When USi₂ (I4₁/amd, tetragonal) is calculated with vdW-DF2, the spin moment of U is 2.17 μB.
We ran HSEsol on UO2 (Fm-3m) and found that its spin moment of U is 1.69 μB. In experiments on it, the ordered moment is 1.74 μB (for U).